First-principles data

PdAg7 (Fm-3m) by HSE06 hybrid DFT → volume 17.3 Å³/atom
KSbS₂ (No. 164) by r2SCAN meta-GGA (remark: without LO-TO splitting) → highest zone-center phonon 255 cm-1
ordered LaPtSb₀.₂₅As₀.₇₅ (No. 44) by r2SCAN+SOC (remark: doubtful: it includes the strain energy of another functional's geometry) → formation energy -1.41 eV/atom
MgIn₂HfO₆ (No. 146), uniaxial strain ε = -4.5% along [112̄0] by DFT-LDA → theoretical band gap 2.59 eV
Ga3AlAs4 (Pm) by DFT-LDA → volume 22.2 Å³/atom
Zr₂InB₂ (No. 65) by HSE06 hybrid DFT → density of states within about 0.2 eV of the Fermi level 0.259 states/eV per atom, shear modulus (Hill average) 89.31 GPa, Young's modulus (Hill average) 214.7 GPa, Poisson's ratio (Hill average) 0.202, longitudinal speed of sound in a polycrystal 5.857 km/s, transverse speed of sound in a polycrystal 3.580 km/s
MgO (magnesium oxide) (No. 136) by DFT-LDA → volume 12.0 Å³/atom [experiment: MgO (Fm-3m): volume = 9.35 Å³/atom (300 K, diffraction)]
tetragonal iron disilicide by DFT-LDA → density of states within about 0.2 eV of the Fermi level 0.389 states/eV per atom, mean Fermi velocity 2.410 10⁵ m/s